Crystal  Space group  Case  Functional  Remark  Result  experiment
Li2GaAlO4  C2221  -1% biaxial strain in the (001) plane  GGA-PBE  -  lattice parameter a 7.383 angstrom; b lattice parameter 7.452 angstrom; c-axis length 6.416 angstrom; mass density 3.285 g/cc; mean nearest-neighbor separation 1.831 angstrom; shortest Li–neighbor distance in the first coordination shell 1.946 angstrom  -
MoP  #194  optimized from the NiAs prototype  WC  -  mean atomic volume 14.3 Å3/atom  MoP (P-6m2): volume = 14.35 Å³/atom (diffraction)
NaI  Fm-3m  +2.4% biaxial strain in the (001) plane, other dimensions held  GW (G0W0 from LDA)  -  theoretical VBM–CBM gap 5.54 eV  unstrained NaI (Fm-3m): band gap = 5.8 eV
In₂Ga₂P₃As  #6  keeping the In₂Al₂P₃As lattice  GGA-PBEsol  -  theoretical smallest direct gap 0.237 eV  -
GaSb  -  uniaxially strained by -1.6% along [001]  HSE06@PBE  -  theoretical smallest direct gap 0.922 eV  unstrained GaSb (zinc-blende, F-43m): band gap = 0.68 eV (direct)
Ge₅C  #44  -  LDA  -  mean atomic volume 18.5 Å3/atom  -
TaNbN₂  #25  shear strain of +4.5% between the [100] and [001] directions  GGA-PBEsol  -  density of electronic states g(E) within roughly 0.2 eV on either side of the Fermi level 0.073 states/eV per atom; total energy per atom referenced to zero strain 16.58 meV atom⁻¹; shear stress 11.04 GPa  -
W2S3Te  Imm2  -  PBE+D3(BJ)  -  directionally averaged hole effective mass (harmonic mean) 1.485 mₑ  -
Ta₂NbCN₂  #44  (001) plane strained biaxially by -1%  PET-OMat-S (machine-learned potential)  -  total energy per atom referenced to zero strain 4.107 meV atom⁻¹; half-trace of the in-plane stress tensor (compression negative) -5.681 GPa  -
Au₂ZnSnTe₄  #121  shear strain of +3.38% between the [110] and [001] directions  GGA-PBEsol  -  mean nearest-neighbor separation 2.683 angstrom; shortest Te–neighbor distance in the first coordination shell 2.642 angstrom; largest Te–ligand distance in the first coordination shell 2.857 angstrom  -
BeO  F-43m  -  r2SCAN+D4  -  Poisson's ratio (Hill) 0.201; longitudinal sound speed in the polycrystalline material 12.09 km s⁻¹; aggregate shear-wave velocity V_S 7.393 km s⁻¹; Debye temperature (elastic) 1282 K  BeO (P63mc): Poisson's ratio = 0.252 (ceramic, 99.5% pure, density 2.86 g/cm3, acoustic microscopy pulse echo), longitudinal speed of sound = 11636 m/s, or 11.636 km/s (ceramic, 99.5% pure, density 2.86 g/cm3, goniometric acoustic velocity), transverse speed of sound = 7280 m/s, or 7.28 km/s (porosity 0.006), Debye temperature = 1173 K
SrAgSF  P4/nmm  -  GGA-PBEsol  -  directionally averaged hole effective mass (harmonic mean) 0.738 mₑ  -
TaMo₅N₆  #187  -  PET-OMat-S (machine-learned potential)  -  compression modulus 348 GPa  -
GaTaCSn  #156  at p = 1.5 GPa  GGA-PBEsol  -  mean atomic volume 17.1 Å3/atom  -
4H-BaRuO₃  -  (0001) plane strained biaxially by +3%  GGA-PBE  doubtful  density of electronic states g(E) within roughly 0.4 eV on either side of the Fermi level 0.628 states/eV per atom  -
Fe₅Co₂Pd₂Ni  #38  -  GGA-PBEsol  -  lattice parameter a 2.687 angstrom; b lattice parameter 4.140 angstrom; c-axis length 21.43 angstrom; mass density 9.317 g/cc; mean nearest-neighbor separation 2.427 angstrom; shortest Co–neighbor distance in the first coordination shell 2.326 angstrom  -
Ba₂CuTe₃  #174  -  PBEsol+D3+SOC  -  density of electronic states g(E) within roughly 0.2 eV on either side of the Fermi level 0.836 states/eV per atom  -
Co₁₁GeSi₄  #221  -  GGA-PBE  -  formation energy -0.24 eV atom⁻¹  -
Ac₃Ge  #194  -  PET-OMat-S (machine-learned potential)  -  compression modulus 36 GPa  -
HfZrO₄  #115  -  MACE-MPA-0 (machine-learned potential)  -  mean atomic volume 11.5 Å3/atom  -
BaAlSn  #187  keeping the BaAlGe lattice  rSCAN  -  density of electronic states g(E) within roughly 0.2 eV on either side of the Fermi level 0.435 states/eV per atom; average band velocity magnitude at E_F 5.350 10⁵ m/s  -
MgZn₃Sn₂Si₂N₈  #5  uniaxially strained by +1.2% along [100]  PET-OMAD-S+D3(BJ) (machine-learned potential)  -  mean atomic volume 11.7 Å3/atom  -
K₂WAgBr₆  #225  at p = 4 GPa  GGA-PBEsol  -  density of electronic states g(E) within roughly 0.2 eV on either side of the Fermi level 1.029 states/eV per atom  -
Pb₂TiRuO₆  #25  (001) plane strained biaxially by +1.6%  GGA-PBE  doubtful: the k-mesh, or the interpolation on it, may be too coarse  density of electronic states g(E) within roughly 0.2 eV on either side of the Fermi level 0.362 states/eV per atom; spin polarisation in the vicinity of the Fermi level 14.29 %  -
MgZn₄O₅  #156  uniaxially strained by +3% along [1-100]  GGA-PBEsol  -  lattice parameter a 3.311 angstrom; c-axis length 25.72 angstrom; mass density 5.085 g/cc; mean nearest-neighbor separation 1.979 angstrom; shortest Zn–neighbor distance in the first coordination shell 1.980 angstrom; largest Zn–ligand distance in the first coordination shell 1.992 angstrom  -
K₂AgAlCl₆  #225  (001) plane strained biaxially by -0.8%  GGA-PBEsol  -  theoretical VBM–CBM gap 2.01 eV  -
Pb₃Si₃N₈  #174  -  r²SCAN  -  theoretical smallest direct gap 0.371 eV  -
PbZnSSe  #38  -  rev-vdW-DF2  -  formation energy -0.39 eV atom⁻¹  -
tausonite (SrTiO₃)  -  (001) plane strained biaxially by -0.75%  AM05  -  theoretical smallest direct gap 2.227 eV  unstrained SrTiO3 (perovskite, Pm-3m): smallest direct gap = 3.75 eV (ellipsometry)
La₂Mn₃Ir₃Ge₄  #10  (001) plane strained biaxially by +0.75%  r²SCAN  -  theoretical VBM–CBM gap 0.00 eV  -
tetragonal Ruddlesden-Popper Sr₃Hf₂O₇  -  -  r²SCAN  -  mean atomic volume 14.7 Å3/atom  -
SnSi₅  #156  -  GGA-PBEsol  -  mean atomic volume 22.2 Å3/atom  -